## Sb (space group Im3̄m)
vdW-DF results
volume: 30 Å³/atom
observed: Sb (R-3m): volume = 29.96 Å³/atom (4 K, diffraction)

## α-V₂O₅, at 2 GPa
PBE+U+D3(BJ)-ATM results
remark: without LO-TO splitting
highest zone-center phonon frequency: 1018 cm-1
observed: V2O5 (Pmmn) at ambient pressure: highest zone-centre phonon = 992 cm⁻¹ (Raman spectroscopy)